SevenNet-l3i5+D3(BJ) (machine-learned potential) gives triclinic Sn₂S₃Se in P1̄, No. 2 a volume of 24 Å³ per atom. DFT-r2SCAN gives rhombohedral PdPt₂Bi₂ in R3̄m, No. 166 (biaxially strained by +2% in the (0001) plane) a volume of 22 Å³ per atom. vdW-DF3-opt1 predicts that rhombohedral MgCd₂Zn₃O₆ in R3, No. 146 has a volume of 13 Å³ per atom. DFT-PBEsol gives cubic Sr₃CaO₄ in Pm3̄m, No. 221 (-0.5% [001] uniaxial strain) a volume of 16 Å³ per atom. SCAN+rVV10 predicts that tetragonal Sc₃ZnAl₂ in P4/mmm, No. 123 has a volume of 19 Å³ per atom. r2SCAN+rVV10 gives rhombohedral VFe₄AlSi₂ in R3̄m, No. 166 a volume of 11 Å³ per atom. r2SCAN+D3(BJ) predicts that trigonal ZrSn₂S₄Se₂ in P3m1, No. 156 has a volume of 24 Å³ per atom. rev-vdW-DF2 gives Hf4CN2 in I-4m2 a volume of 13 Å³ per atom. DFT (LDA) gives monoclinic AlBN₂ in Pm, No. 6 a volume of 9 Å³ per atom. HISS predicts that monoclinic Sc₄Pd₃PtZn₂ in Cm, No. 8 has a volume of 18 Å³ per atom. PET-OMat-S (machine-learned potential) gives monoclinic Ru₂Co in C2/c, No. 15 a volume of 13 Å³ per atom. PET-OMat-S (machine-learned potential) predicts that tetragonal KNaHgTe₂ in I4̄m2, No. 119 has a volume of 35 Å³ per atom. SevenNet-0 (machine-learned potential) gives rhombohedral InGaAl₂N₄ in R3m, No. 160 a volume of 12 Å³ per atom. r2SCAN+rVV10 gives LaPdCuGa in R3m a volume of 20 Å³ per atom. SevenNet-l3i5 (machine-learned potential) gives cubic TaGaF₆ in Fm3̄m, No. 225 a volume of 23 Å³ per atom. rVV10 predicts that monoclinic Bi₂S₂Te in C2/m, No. 12 has a volume of 30 Å³ per atom. DFT-PBEsol predicts that Rb2TaSBr5 in I4mm has a volume of 31 Å³ per atom. DFT-HSE06 gives hexagonal Ti₄AlC₂Se in P6̄m2, No. 187 a volume of 13 Å³ per atom. In experiments on InVO4 (Cmcm), the volume is 13.53 Å³/atom (diffraction). DFT-r2SCAN predicts that monoclinic InVO4 in C2/m has a volume of 14 Å³ per atom. Experiment gives unstrained CuCNS (Pbca) a volume of 16.53 Å³/atom (diffraction). MACE-MPA-0 (machine-learned potential) gives 3R β-CuCNS in R3m (+1% uniaxial strain along [11-20]) a volume of 18 Å³ per atom. SevenNet-l3i5 (machine-learned potential) gives ScTiCu2 in Pmma (remark: doubtful) a volume of 16 Å³ per atom. DFT-PBEsol predicts that rhombohedral In₃Ga₂Al₂Sb₇ in R3m, No. 160 has a volume of 31 Å³ per atom. When SrAl2O4 (P21) at ambient pressure is measured, the volume is 13.71 Å³/atom (diffraction). DFT-r2SCAN predicts that orthorhombic strontium monoaluminate in Pnma, No. 62 (at 2.5 GPa) has a volume of 10 Å³ per atom. DFT-HSE06 predicts that hexagonal Pd₂Si₃ in P6₃/mmc, No. 194 has a volume of 16 Å³ per atom. rVV10 gives Zr2SnPtS8 in P3m1 a volume of 22 Å³ per atom. DFT-HSE06 gives triclinic CsAsH in P1̄, No. 2 a volume of 31 Å³ per atom. SevenNet-l3i5 (machine-learned potential) gives tetragonal CaAl₂Te₄ in P4/nbm, No. 125 (biaxially strained by +0.5% in the (001) plane) a volume of 32 Å³ per atom. DFT-PBEsol gives tetragonal Ca₄MgAg in P4/mmm, No. 123 a volume of 32 Å³ per atom. DFT-PBEsol gives monoclinic Ba₃Mg₂CdO₆ in C2, No. 5 a volume of 17 Å³ per atom. HSEsol predicts that HgTlBiSnBr4 in Cm has a volume of 36 Å³ per atom. OFR2 predicts that cubic MgLu₃N in Pm3̄m, No. 221 has a volume of 21 Å³ per atom. N12 predicts that CoSnSi in F-43m has a volume of 16 Å³ per atom.